Calculated properties

Task: estimate the r2SCAN result for Hf2Pt2Co2ZnGa (P-4m2) (external pressure of 6 GPa) (remark: doubtful: it relaxed to a cell whose proportions differ from the given one's by over 8%).
Answer: D(E) averaged from about 0.2 eV below to about 0.2 eV above E_F 0.227 states/eV per atom, spin polarization near the Fermi level 97.04 % and maximum site-projected spin moment 1.531 μ_B

Q: What does revTPSS give for Na6CdSn2 (C2/m)?
A: The D(E) averaged from about 0.2 eV below to about 0.2 eV above E_F is 0.139 states/eV per atom.

Q: What does MS2 give for InAlNSb (Pmc2_1) (remark: doubtful)?
A: The D(E) averaged from about 0.2 eV below to about 0.2 eV above E_F is 0.377 states/eV per atom.

Q: What does HISS give for Sc4AgNi2Li (R-3m)?
A: The D(E) averaged from about 0.2 eV below to about 0.2 eV above E_F is 0.550 states/eV per atom.

Q: What does PBEsol+SOC give for LaCu3Al2 (P6/mmm) (remark: doubtful)?
A: The D(E) averaged from about 0.2 eV below to about 0.2 eV above E_F is 0.476 states/eV per atom.

Experiment gives unstrained Co2FeSi (L2_1 full Heusler, Fm-3m) an ordered moment of 2.6 μB (for Fe, 300 K, XMCD at L2).
Q: What does r2SCAN give for Co2FeSi (Fm-3m) (+1.5% uniaxial strain along [111])?
A: The D(E) averaged from about 0.2 eV below to about 0.2 eV above E_F is 0.147 states/eV per atom, the spin polarization near the Fermi level is 84.59 % and the maximum site-projected spin moment is 3.188 μ_B.

Q: What does PBEsol give for Ga2ZnN (Cmcm)?
A: The D(E) averaged from about 0.2 eV below to about 0.2 eV above E_F is 0.196 states/eV per atom.

Task: estimate the MS1 result for Y2AsBi (P4/mmm).
Answer: D(E) averaged from about 0.2 eV below to about 0.2 eV above E_F 0.097 states/eV per atom